Computed values

Crystal	Space group	System	Theory	Magnetic moment [μB/atom]	lab value
Au5Mn	#189	at 9 GPa	r²SCAN	0.7	-
GaNi2Pt	#123	-	LDA	0.1	-
CoFe2	#139	at 16 GPa	AM05	2.2	-
V2HfS4Se2	#164	-	HISS	0.3	-
MnVAs	#129	-	PBEsol+SOC	0.0	-
stannite copper cobalt tin selenide	-	-	r²SCAN	0.0	-
full-Heusler FeCo2Si	-	-3.6% uniaxial strain along [001]	HSEsol	1.5	unstrained FeCo2Si (Heusler L2_1, Fm-3m): saturation moment per atom = 1.5 μB (low temperature magnetometry)
Ni5CoRu4	#10	-	rVV10	0.4	-
SnNi5	#65	-	r²SCAN	0.3	-
MnFr2Cl6	#225	-	PBEsol+U	0.3	-
Pt2EuSrGe6	#38	-	PBEsol	0.7	-
CeSH	#194	-	PBEsol	0.3	-